Computed values

Within r2SCAN, NaTlZnCl₄ [P2₁/m] is found to have a r2SCAN gap without the coupling of 4.64 eV.
Within r2SCAN, K₂LiOCl [P4/mmm] is found to have a r2SCAN gap without the coupling of 2.82 eV.
Experiment gives Bi2Ga4O9 (Pbam) a band gap of 2.75 eV (powder). Within r2SCAN, Bi₂Ga₄O₉ [Pbam] is found to have a r2SCAN gap without the coupling of 3.43 eV.
Within r2SCAN, KBeScSe₃ [Cmcm] is found to have a r2SCAN gap without the coupling of 1.93 eV.
Within r2SCAN, Li₅NbO₅ [C2/m] is found to have a r2SCAN gap without the coupling of 3.59 eV.
Within r2SCAN, CsPbPS₄ [Pnma] is found to have a r2SCAN gap without the coupling of 2.71 eV.
ZnAl4S7 [Pmn21] was studied in r2SCAN, where its r2SCAN gap without the coupling equals 3.55 eV.
Rb3BiSc2Se6 [C2/m] was studied in r2SCAN, where its r2SCAN gap without the coupling equals 2.33 eV.
Within r2SCAN, Rb₂LiLuSb₂ [Ibam] is found to have a r2SCAN gap without the coupling of 1.44 eV.
Cd₂PdBr₈ [C2/m] was studied in r2SCAN, where its r2SCAN gap without the coupling equals 1.09 eV.
K2TlVTe4 [I-42m] was studied in r2SCAN, where its r2SCAN gap without the coupling equals 0.89 eV.
LuCl₃ [R3̄] was studied in r2SCAN, where its r2SCAN gap without the coupling equals 5.36 eV.
Rb₃InBi₂ [Ibam] was studied in r2SCAN, where its r2SCAN gap without the coupling equals 0.47 eV.
Within r2SCAN, Rb₂AgCuF₈ [Immm] is found to have a r2SCAN gap without the coupling of 1.95 eV.
Within r2SCAN, SrIn2S4 [Fddd] is found to have a r2SCAN gap without the coupling of 2.69 eV.
Within r2SCAN, Cd₂PbSb₂ [P3̄m1] is found to have a r2SCAN gap without the coupling of 0.18 eV.